Formula & Symmetry & Method & Result & experimental value \\
\hline
K3Ta2AsS11 & Cc & r2SCANh & a-axis length 14.411 Å; cell length b 12.697 Å; lattice parameter c 9.612 Å; unit cell parameter beta 99.73 ° & - \\
orthorhombic As$_2$O$_5$ & - & BEEF-vdW & a-axis length 4.722 Å; cell length b 8.631 Å; lattice parameter c 8.798 Å & a = 4.626, b = 8.45, c = 8.646 Å (diffraction, on the paper's own axes) \\
Cu2NiSn & Fm-3m & rev-vdW-DF2 & a-axis length 6.040 Å & a = 5.984 Å (D0_3) \\
tetragonal MgF$_2$ & - & revTPSS & a-axis length 4.655 Å; lattice parameter c 3.067 Å & a = 4.621, c = 3.05 Å (sellaite, rutile type, 291 K, X-ray diffraction) \\
NaInTe$_2$O$_6$ & Pbca & DFT (PBE) & a-axis length 8.403 Å; cell length b 13.874 Å; lattice parameter c 10.816 Å & a = 8.265, b = 13.568, c = 10.673 Å (298 K, diffraction, on the paper's own axes) \\
Pd2HfGa & Fm-3m & revTPSS & a-axis length 6.338 Å & - \\
CsCl-type CdTm & Pm$\bar{3}$m & BEEF-vdW & a-axis length 3.713 Å & a = 3.645 Å (diffraction) \\
GdK$_3$F$_6$ & P2$_1$/c & AM05 & a-axis length 6.396 Å; cell length b 6.630 Å; lattice parameter c 11.111 Å; unit cell parameter beta 124.28 ° & a = 6.376, b = 6.592 Å (single crystal, single-crystal X-ray diffraction, on the paper's own axes) \\
AlTa$_4$C$_3$ MAX phase & - & HSEsol & a-axis length 3.103 Å; lattice parameter c 23.988 Å & a = 3.1, c = 24.1 Å (α) \\
Fe$_{12}$PbO$_{19}$ & P6$_3$/mmc & DFT (PBEsol) & a-axis length 5.581 Å; lattice parameter c 21.910 Å & a = 5.877, c = 23.02 Å (magnetoplumbite (M-type), 298 K) \\
α-quartz GeO$_2$ & P3$_1$21 & r2SCAN0 & a-axis length 4.992 Å; lattice parameter c 5.641 Å & a = 4.987, c = 5.652 Å (α-quartz type, 299 K) \\
FeBiBa$_2$S$_5$ & Pnma & r2SCAN+rVV10 & a-axis length 12.099 Å; cell length b 8.896 Å; lattice parameter c 8.831 Å & a = 12.121, b = 8.913, c = 8.837 Å (293 K, diffraction, on the paper's own axes) \\
C15 Mo$_2$Zr & - & r2SCAN+D4 & a-axis length 7.583 Å & a = 7.587 Å (MgCu2 type (C15)) \\
Gd$_2$Ba$_3$P$_4$S$_{16}$ & Pbcn & r2SCANh & a-axis length 19.301 Å; cell length b 10.345 Å; lattice parameter c 12.835 Å & a = 19.127, b = 10.28, c = 12.648 Å (293 K, diffraction, on the paper's own axes) \\
Ta$_2$Rb$_3$AsS$_{11}$ & Cc & r2SCAN meta-GGA & a-axis length 14.625 Å; cell length b 13.113 Å; lattice parameter c 9.742 Å; unit cell parameter beta 98.78 ° & - \\
SrB$_4$O$_7$ & Pmn2$_1$ & HSE06 hybrid DFT & a-axis length 10.726 Å & a = 10.711, b = 4.427, c = 4.235 Å (diffraction, on the paper's own axes) \\
Pd$_2$Si & P$\bar{6}$2m & LAK & a-axis length 6.559 Å; lattice parameter c 3.569 Å & a = 6.493 Å (Fe2P type) \\
erlichmanite (OsS$_2$) & - & r2SCAN-L & a-axis length 5.672 Å & a = 5.62 Å (pyrite type) \\
FeBr$_2$ & P$\bar{3}$m1 & r2SCAN meta-GGA & a-axis length 3.760 Å; lattice parameter c 6.500 Å & a = 3.74, c = 6.171 Å (hexagonal) \\
orthorhombic GeS & Pnma & r2SCAN meta-GGA & a-axis length 10.818 Å; cell length b 3.588 Å; lattice parameter c 4.557 Å & a = 10.494, b = 3.642, c = 4.305 Å (orthorhombic layered, single crystal, 300 K, single-crystal XRD, on the paper's own axes) \\
YbIn3 & Pm-3m & r2SCAN0 & a-axis length 4.628 Å & a = 4.611 Å (diffraction) \\
hexagonal As$_2$EuIn$_2$ & P6$_3$/mmc & r2SCANh & a-axis length 4.230 Å; lattice parameter c 17.944 Å & a = 4.207, c = 17.849 Å (hexagonal, single crystal, 150 K, single-crystal X-ray diffraction) \\
Rh$_2$Sm & Fd$\bar{3}$m & revTPSS & a-axis length 7.512 Å & a = 7.537 Å (powder X-ray diffraction at room temperature) \\
tetragonal Pb$_2$CsBr$_5$ & - & r2SCAN-L & a-axis length 8.531 Å; lattice parameter c 15.397 Å & a = 8.48, c = 15.25 Å (body-centered tetragonal, 300 K) \\